Calculated properties

r2SCAN run on hexagonal Mo₂Al₂C (P6₃/mmc, No. 194) finished: mean density of states in a window of roughly ±0.2 eV centred on E_F = 0.367 states/eV per atom
LDA run on tetragonal carbon disulfide (P4₂/mnm, No. 136) finished: lowest zone-center optical phonon frequency (negative if imaginary) = 50.66 1/cm
BEEF-vdW run on orthorhombic TlAuSe (Cmcm, No. 63) (remark: without LO-TO splitting) finished: top zone-centre optical mode = 205 1/cm
TM run on monoclinic RhCo₂Cu₂Al₅ (C2/m, No. 12) (remark: doubtful: it includes the strain energy of another functional's geometry) finished: E_form = -0.38 eV per atom
HSE06 run on rhombohedral PdPt₃Se₈ (R3̄, No. 148), (0001) biaxial strain, ε_∥ = +2.4%, ε_⊥ = 0 finished: calculated band gap = 0.00 eV
r2SCAN run on RhSn2 (Pnma) finished: mean density of states in a window of roughly ±0.4 eV centred on E_F = 0.442 states/eV per atom
HSE06 run on K2NiF4-type dicalcium silicate (I4/mmm, No. 139), at 8 GPa finished: mean atomic volume = 10.2 Å³ per atom; vs measured: Ca2SiO4 (P21/c) at ambient pressure: volume = 14.02 Å³/atom (298 K, diffraction)
r2SCAN run on V9Se8 (P1) finished: mean density of states in a window of roughly ±0.4 eV centred on E_F = 0.609 states/eV per atom